Compound & Space group & Functional & Result & observed \\
\hline
RbSnAs & R3m & PBEsol & ΔHf -0.4 eV atom⁻¹ & - \\
AgTlSe & Pnma & r²SCAN & theoretical density 8.741 g/cc; average nearest-neighbour interatomic distance 2.862 Å; a-axis length 8.429 Å; cell length b 4.667 Å; unit-cell edge length c 7.556 Å; average distance from the Se site to its 4 nearest neighbors 2.779 Å & density = 8.93 g/cm³ (TiNiSi type, X-ray diffraction), a = 7.476, b = 4.638, c = 8.69 Å (on the paper's own axes) \\